First-principles data

PdNiSi₂ (Pmmn, No. 59) | DFT (PBEsol) | atomic volume: 13 Å^3/atom
B2CTe, sheet, two layers, turned 180°, B over Te | DFT (LDA) | density of states within about 0.2 eV of the Fermi energy: 0.244 states/eV per atom | interlayer binding energy of the bilayer: 0.435 J m⁻²
HfTi (P6̄m2, No. 187), 1/1 SL | PET-MAD-S 1.6 (machine-learned potential) | atomic volume: 20 Å^3/atom
TaNbMo₂As₄ (P1̄, No. 2), 2/2 SL | PET-MAD-S 1.6 (machine-learned potential) | enthalpy of formation: -0.5 eV per atom
ScSbSe2Te, sheet, two layers, parallel, Te over a deeper Se | DFT (LDA) (remark: doubtful) | CBM depth below vacuum: 4.1 eV
Mg₆O₄SeS (P3̄m1, No. 164), 1/1 SL | SevenNet-l3i5 (machine-learned potential) | bulk elastic modulus: 118 GPa
Nb₂AsP (Pmn2₁, No. 31), 2/2 SL | MACE-MPA-0 (machine-learned potential) | enthalpy of formation: -0.8 eV per atom
ScLuO₃ (P3m1, No. 156) | WC (remark: doubtful: it includes the strain energy of another functional's geometry) | enthalpy of formation: -3.6 eV per atom
Ag₂Cu₂NiPdSn₂ (Pm, No. 6), 1/1 SL | DFT (PBEsol) | mass density: 10.11 g/cm3 | mean NN distance: 2.690 Å | cell parameter a: 4.998 Å | cell length b: 4.452 Å | length of lattice vector c: 5.505 Å | conventional unit-cell parameter β: 91.32 deg
CdHgZn2S4 (P3m1), 1 + 1 superlattice | PBE+D3(BJ) | direction-averaged hole mass mh (harmonic mean): 0.357 m_0
GeBi₂Te₄, sheet, bilayer, parallel stacking, Te over Bi | rev-vdW-DF2 | CBM depth below vacuum: 4.4 eV
Fe₂CoAu (Pmmm, No. 47) | EAM (force field) (remark: doubtful: it relaxed to a cell whose proportions differ from the given one's by over 8%) | bulk elastic modulus: 147 GPa
hafnium titanate (HfTiO₄) (P2₁2₁2, No. 18) | DFT (PBEsol) | cell parameter a: 4.693 Å | cell length b: 5.062 Å | length of lattice vector c: 5.608 Å | mass density: 7.238 g/cm3 | mean NN distance: 1.951 Å | mean Hf–neighbor distance (6 nearest neighbors): 2.069 Å [expt.: HfTiO4 (Pbcn): density 7.21 g/cm³]
CrB-type nickel monoboride | DFT (PBEsol) | cell parameter a: 2.891 Å | cell length b: 7.310 Å | length of lattice vector c: 2.970 Å | mass density: 7.356 g/cm3 | mean NN distance: 1.936 Å | mean B–neighbor distance (2 nearest neighbors): 1.788 Å [expt.: a = 2.925, b = 7.396, c = 2.966 Å (diffraction, on the paper's own axes), density 7.13 g/cm³ (CrB type)]
NbWRe (Cmme), 2 + 2 superlattice | DFT (r2SCAN) | density of states within about 0.4 eV of the Fermi energy: 0.543 states/eV per atom
TaS2, sheet | PBE+D3(BJ) | enthalpy of formation: -1.1 eV per atom
Th₂Sn₃Bi₃ (R3̄m, No. 166), 1/1 SL | PET-OMat-S (machine-learned potential) | Hill shear modulus: 17.46 GPa | modulus of elasticity (Hill average): 47.85 GPa | Poisson's ratio (Voigt–Reuss–Hill average): 0.370 | longitudinal acoustic velocity (polycrystalline average): 2.862 km/s | polycrystalline transverse sound velocity: 1.301 km/s | ΘD (elastic): 141.9 K
Fe2CoNi (P4/mmm) | DFT (PBE) | atomic volume: 11 Å^3/atom
NiPd (P4/nmm), 4 + 4 superlattice | MACE-MPA-0 (machine-learned potential) | enthalpy of formation: 0.0 eV per atom
magnesium iodide (MgI₂), sheet, parallel bilayer, I-on-I stacking | PBE+D3(BJ) | cell parameter a: 4.121 Å | mean NN distance: 2.914 Å | thickness between the outermost atoms: 10.88 Å | centre-to-centre interlayer spacing: 7.518 Å
TiVO₄ (Pnc2, No. 30) | DFT (r2SCAN) | magnetic moment per atom: 0.2 μB per atom
LaCo₂Ge₂ (I4/mmm, No. 139) | DFT (PBE) | density of states within about 0.4 eV of the Fermi energy: 0.871 states/eV per atom
SrMg2N2 (P-3m1) | DFT (PBE) | enthalpy of formation: -0.7 eV per atom
K2SnGeSb2 (P3m1), 1 + 1 superlattice | PET-OMAD-S (machine-learned potential) | enthalpy of formation: -0.3 eV per atom